Calculated properties

[r2SCAN meta-GGA] Ti2Ru2Rh2Ga3 (space group I4/mmm): formation enthalpy = -0.7 eV atom⁻¹
[vdW-DF-cx] 3R-NbSe₂: volume per atom = 21 A^3/atom; vs measured: volume = 21.62 Å³/atom (diffraction)
[r2SCAN meta-GGA] UO3 (space group Pm-3m): G-modulus = 66 GPa, E = 174 GPa
[HSE06 hybrid DFT] BiGe₇O₁₅F (space group P1), spin-restricted: calculated Eg = 4.8 eV
[r2SCAN meta-GGA] HfMo7 (space group C2/m), (001) surface: γ_surf = 3.0 J m⁻²
[GGA-PBEsol] intermetallic NiPbBi₂ (space group Pnma): volume per atom = 25 A^3/atom
[HSE06 hybrid DFT] bismuth iron oxide (Bi₃Fe₅O₁₂) (space group Ia3̄d): calculated minimum direct band gap = 3.18 eV
[r2SCAN meta-GGA] beta-PbO₂: volume per atom = 14 A^3/atom; vs measured: volume = 13.87 Å³/atom (diffraction)
[r2SCAN+rVV10] Ga3AlSe6 (space group P2/m): density ρ = 4.69 g/cc, cohesive energy Ec = 3.55 eV atom⁻¹
[r2SCAN meta-GGA] MgCuSn₂SiAs₅ (space group P1): formation enthalpy = -0.2 eV atom⁻¹
[r2SCAN meta-GGA] intermetallic ScAg₃Hg₂ (space group C2/m): volume per atom = 19 A^3/atom
[r2SCAN meta-GGA] (210)-oriented double perovskite Ba₂InTaO₆ surface: γ_surf = 1.4 J m⁻²
[r2SCAN meta-GGA] intermetallic CoIr₂ (space group R3̄m): B0 = 313 GPa
[r2SCAN meta-GGA] (111)-oriented intermetallic LiRhZnSn surface (space group F4̄3m) (remark: on the Zn side of (111), next to Rh): r²SCAN barrier height ΔE‡ for dissociating adsorbed H₂ = 0.00 eV, final-state energy for H₂ dissociation onto adjacent sites (r2SCAN) = -0.44 eV
[HSE06 hybrid DFT] lithium magnesium oxide (Li₂Mg₂O₃) (space group R3̄m): calculated minimum direct band gap = 6.66 eV
[band alignment in G0W0 (on r2SCAN's bands)] gallium aluminum sulfide (GaAlS₃) (space group P3̄m1), (0001) facet (remark: about 2.1 eV less on a face of like energy): G₀W₀ ionisation potential (IP) = 8.61 eV, G0W0 electron affinity of the most stable surface = 5.28 eV